{"formula": "CdZn4Se3Te2", "sg": "Cm", "case": "+1.6% biaxial strain parallel to (001), zero out-of-plane strain", "xc": "HSE06", "calculated energy band gap [eV]": 1.6}
{"formula": "CuSi2", "sg": "Fm-3m", "xc": "HSE06", "calculated energy band gap [eV]": 0.0}
{"formula": "Na2TlPSe4", "sg": "I-42m", "xc": "GGA-PBEsol", "conduction-band effective mass [m_0]": 0.91}
{"formula": "LaSF", "sg": "P4/nmm", "case": "+1% biaxial strain in the (001) plane", "experiment": "unstrained LaSF (P4/nmm): band gap = 2.71 eV (powder, diffuse reflectance)", "xc": "GW (G₀W₀@PBE)", "calculated lowest direct band-gap energy E_dir [eV]": 2.780}